Within r²SCAN, tetragonal Y2PtAg (P4/mmm, no. 123) is found to have a unit cell dimension a of 3.550 Å, a unit cell dimension c of 7.112 Å, a crystallographic density D_x of 8.906 g/cm3 and a mean distance to the closest neighbouring atom of 3.049 Å.

Within r²SCAN, SrPbP (P4/nmm) (at 1.5 GPa) is found to have a unit cell dimension a of 4.389 Å, a unit cell dimension c of 9.087 Å, a crystallographic density D_x of 6.181 g/cm3, a mean distance to the closest neighbouring atom of 2.696 Å, a shortest bond length from Pb to its first coordination sphere of 2.535 Å and a longest Pb–X distance (X = first-shell neighbor) of 2.535 Å.

Sn3SSeTe (Cm) was studied in GGA-PBEsol, where its unit cell dimension a equals 7.355 Å, its b equals 4.243 Å, its unit cell dimension c equals 10.32 Å, its crystallographic density D_x equals 6.135 g/cm3, its mean distance to the closest neighbouring atom equals 2.943 Å and its average nearest-neighbor distance around Sn (CN = 3) equals 2.921 Å.

Measurements on Ta3Au (Pm-3n) find a = 5.22 Å (diffraction). Within r²SCAN, A15 Ta3Au is found to have a unit cell dimension a of 5.210 Å, a crystallographic density D_x of 17.37 g/cm3, a mean distance to the closest neighbouring atom of 2.682 Å, a shortest bond length from Au to its first coordination sphere of 2.913 Å and a longest Au–X distance (X = first-shell neighbor) of 2.913 Å.

Experimentally, CdO (Fm-3m) has a density of 8.238 g/cm³. wurtzite cadmium oxide was studied in r²SCAN, where its unit cell dimension a equals 3.652 Å, its unit cell dimension c equals 5.626 Å, its crystallographic density D_x equals 6.561 g/cm3, its mean distance to the closest neighbouring atom equals 2.190 Å, its shortest bond length from O to its first coordination sphere equals 2.190 Å and its longest O–X distance (X = first-shell neighbor) equals 2.221 Å.

orthorhombic Mn3Mo (Immm, no. 71) was studied in GGA-PBEsol, where its unit cell dimension a equals 3.055 Å, its b equals 3.977 Å, its unit cell dimension c equals 7.855 Å, its crystallographic density D_x equals 9.074 g/cm3, its mean distance to the closest neighbouring atom equals 2.483 Å and its shortest bond length from Mo to its first coordination sphere equals 2.498 Å.

Within r²SCAN, orthorhombic CdSnPAs (I212121, no. 24) (-2% biaxial strain parallel to (100)) is found to have a unit cell dimension a of 6.136 Å, a b of 5.940 Å, a unit cell dimension c of 11.59 Å, a crystallographic density D_x of 5.298 g/cm3, a mean distance to the closest neighbouring atom of 2.554 Å and a shortest bond length from P to its first coordination sphere of 2.530 Å.

Within GGA-PBEsol, ScGaAl2N4 (Cm) is found to have a unit cell dimension a of 11.74 Å, a b of 3.221 Å, a unit cell dimension c of 5.583 Å, a crystallographic density D_x of 4.019 g/cm3, a mean distance to the closest neighbouring atom of 1.922 Å and a β angle of the conventional unit cell of 118.4 degrees.

rhombohedral BiInSb2S6 (R3m, no. 160) was studied in r²SCAN+D3(BJ), where its unit cell dimension a equals 3.901 Å, its unit cell dimension c equals 55.16 Å, its crystallographic density D_x equals 5.207 g/cm3 and its mean distance to the closest neighbouring atom equals 2.680 Å.

Within r²SCAN, Ge3Si (Pmma) (-3% biaxial strain in the (010) plane) is found to have a unit cell dimension a of 3.851 Å, a b of 4.030 Å, a unit cell dimension c of 10.85 Å, a crystallographic density D_x of 4.851 g/cm3, a mean distance to the closest neighbouring atom of 2.374 Å and a shortest bond length from Si to its first coordination sphere of 2.357 Å.

orthorhombic PtTe5 (Cmmm, no. 65) (at a pressure of 4.5 GPa) was studied in r²SCAN+rVV10, where its unit cell dimension a equals 3.941 Å, its b equals 13.99 Å, its unit cell dimension c equals 5.890 Å, its crystallographic density D_x equals 8.516 g/cm3, its mean distance to the closest neighbouring atom equals 2.819 Å and its shortest bond length from Te to its first coordination sphere equals 2.671 Å.

Within r²SCAN, Sc3Te2Se (P-3m1) (-1.5% uniaxial strain along [0001]) is found to have a unit cell dimension a of 4.076 Å, a unit cell dimension c of 9.863 Å, a crystallographic density D_x of 5.489 g/cm3, a mean distance to the closest neighbouring atom of 2.819 Å, a shortest bond length from Se to its first coordination sphere of 2.713 Å and a longest Se–X distance (X = first-shell neighbor) of 2.713 Å.